Computed values

[PET-OMAD-S (machine-learned potential)] SrHfPt₂ (No. 38): cell volume per atom = 21.5 Å3/atom
[DFT (PBEsol)] GeSiO4 (Cmmm), +2% biaxial strain in the (100) plane: cell volume per atom = 8.9 Å3/atom
[PW91] palladium monosilicide (No. 194): cell volume per atom = 16.1 Å3/atom; vs experiment: PdSi (Pnma): volume 14.51 Å³/atom (diffraction)
[MACE-MPA-0 (machine-learned potential)] CdPbSeTe (No. 160): cell volume per atom = 29.4 Å3/atom
[DFT (PBE)] Tm₂Ho₃Fe₂Cd₄ (No. 55): cell volume per atom = 23.0 Å3/atom
[WC] CoNi₂Sn₆ (No. 139), -2.4% biaxial strain in the (001) plane: cell volume per atom = 19.0 Å3/atom
[MACE-MPA-0 (machine-learned potential)] orthorhombic perovskite magnesium metagermanate, +3% uniaxial strain along [001]: cell volume per atom = 9.7 Å3/atom; vs experiment: unstrained MgGeO3 (C2/c): volume 10.88 Å³/atom (293 K, diffraction)
[DFT (PBEsol)] B₅P₃As₂ (No. 160), +1.5% uniaxial strain along [0001]: cell volume per atom = 12.5 Å3/atom
[PET-OMAD-S+D3(BJ) (machine-learned potential)] ordered W₀.₂₅Mo₀.₇₅S₂ (No. 187), -0.75% uniaxial strain along [11-20]: cell volume per atom = 16.3 Å3/atom
[DFT (PBEsol)] ThCr2Si2-type LaCo₂P₂, +2% biaxial strain in the (110) plane: cell volume per atom = 15.7 Å3/atom
[DFT (PBEsol)] Zn₂GaIn₃O₈ (No. 166), -2.4% biaxial strain in the (0001) plane: cell volume per atom = 11.7 Å3/atom
[MACE-MPA-0 (machine-learned potential)] Al₄PAs₂Sb (No. 25), -0.5% uniaxial strain along [001]: cell volume per atom = 24.0 Å3/atom
[DFT (PBEsol)] simple cubic selenium, at 4 GPa: cell volume per atom = 20.7 Å3/atom; vs experiment: Se (P21/c) at ambient pressure: volume 30.13 Å³/atom (diffraction)
[r2SCAN meta-GGA] Be2ZnH6 (C222): cell volume per atom = 10.0 Å3/atom
[DFT (PBEsol)] Zr3Al3C5 (P63/mmc), +1% biaxial strain in the (0001) plane: cell volume per atom = 12.2 Å3/atom
[rev-vdW-DF2] SnWSe₄ (No. 10): cell volume per atom = 24.0 Å3/atom
[DFT (PBEsol)] Pt3CoGe2Si2 (Pm): cell volume per atom = 14.6 Å3/atom
[MACE-MPA-0 (machine-learned potential)] CrFeB₈ (No. 10), +1.2% biaxial strain in the (001) plane: cell volume per atom = 7.4 Å3/atom
[GFN1-xTB (tight binding)] AlB5N6 (Amm2) (remark: doubtful: it relaxed to a cell whose proportions differ from the given one's by over 8%): cell volume per atom = 10.9 Å3/atom
[PBE+D3(BJ)] ordered WS₀.₇₅Se₁.₂₅ (No. 8), Cm order with 50% unlike pairs: cell volume per atom = 19.0 Å3/atom
[PET-OMAD-S (machine-learned potential)] Cu₃AsP₂Cl₂ (No. 42): cell volume per atom = 19.0 Å3/atom
[rigid-ion Morse (force field)] ferric oxide (No. 167), -1% biaxial strain in the (0001) plane: cell volume per atom = 9.4 Å3/atom; vs experiment: unstrained Fe2O3 (R-3c): volume 10.04 Å³/atom (diffraction)
[MACE-MPA-0+D3(BJ) (machine-learned potential)] MgCdSe2 (P3m1): cell volume per atom = 27.6 Å3/atom
[DFT (PBEsol)] In₂P₃ (No. 12): cell volume per atom = 22.6 Å3/atom
[r2SCAN+D4] beta-magnesium chloride (No. 164): cell volume per atom = 22.2 Å3/atom; vs experiment: volume 22.68 Å³/atom (diffraction)
[rev-vdW-DF2] TaMoTe4 (P-6m2), -2.4% biaxial strain in the (0001) plane: cell volume per atom = 25.2 Å3/atom
[rigid-ion Morse (force field)] MgZnSiGeO₆ (No. 146), -1.5% biaxial strain in the (0001) plane: cell volume per atom = 9.3 Å3/atom
[Tersoff (force field)] silica (No. 70), +3.6% uniaxial strain along [001]: cell volume per atom = 15.0 Å3/atom; vs experiment: unstrained SiO2 (P3221): volume 12.56 Å³/atom (diffraction)
[PET-OMat-S (machine-learned potential)] Y₅N₃P₂ (No. 166): cell volume per atom = 17.6 Å3/atom
[WC] alpha-quartz GeO2 (P3221), -0.75% uniaxial strain along [1-100]: cell volume per atom = 13.2 Å3/atom; vs experiment: unstrained GeO2 (P3121): volume 13.54 Å³/atom (298 K, diffraction)
[r2SCAN meta-GGA] Ti₅AlSiC₃ (No. 160): cell volume per atom = 12.8 Å3/atom
[WC] KNi₂PBr (No. 107), at 3 GPa: cell volume per atom = 18.1 Å3/atom